DFT results

InAl3B2N6 (space group Cm) / rev-vdW-DF2 / theoretical Eg 1.00 eV
CdZnS2 (space group P3m1, trigonal), +3% biaxial strain parallel to (11-20) / DFT (PBEsol) / theoretical Eg 0.98 eV
Ge2Si2C (space group R3m, rhombohedral), -3% biaxial strain parallel to (0001) / PBE+D3(BJ) / theoretical Eg 0.00 eV
SiGe5 (space group I-4m2, tetragonal), at 3 gigapascals / HSE06@PBE / theoretical Eg 0.91 eV
zinc blende BP, +0.8% biaxial strain parallel to (001) / GW (G0W0@PBE) / theoretical Eg 1.84 eV; vs measured: unstrained BP (F-43m): band gap = 2.0 eV (300 K)
GaAl2BAs4 (space group Cm, monoclinic), uniaxially strained by +2.4% along [100] / GLLB-SC / theoretical Eg 0.60 eV
PbAs2O6 (space group P-31m, trigonal) / HSE06 hybrid DFT / theoretical Eg 3.38 eV
SnF2 (space group Fm-3m) / HSE06@PBE / theoretical Eg 4.27 eV
ZrWO5 (space group I4mm, tetragonal), at 6 gigapascals / HSE06@PBE / theoretical Eg 3.31 eV
cubic Rb2Se, under biaxial strain of +2.4% in the (110) plane, other dimensions fixed / PBE0@PBE / theoretical Eg 3.21 eV
Ce2SnSiO8 (space group I-4m2, tetragonal), under biaxial strain of +2% in the (110) plane, other dimensions fixed / PBE0 / theoretical Eg 3.38 eV
Li2ZnGeO4 (space group C2/m, monoclinic) / HSE06@PBE / theoretical Eg 4.51 eV
FeCo2Mn (space group C2/m) / WC / theoretical Eg 0.00 eV
Li2TaNbO6 (space group R3, rhombohedral), under biaxial strain of +2.25% in the (11-20) plane, other dimensions fixed / HSE06@PBE / theoretical Eg 5.31 eV
SnO2 (space group P3121, trigonal) / DFT-LDA / theoretical Eg 1.34 eV; vs measured: SnO2 (rutile, P42/mnm): band gap = 3.8 eV (powder, UV-vis-NIR diffuse reflectance)
wurtzite InP / PBEsol0 / theoretical Eg 2.09 eV; vs measured: InP (P63mc): band gap = 1.42 eV (nanostructure, 300 K, photoluminescence)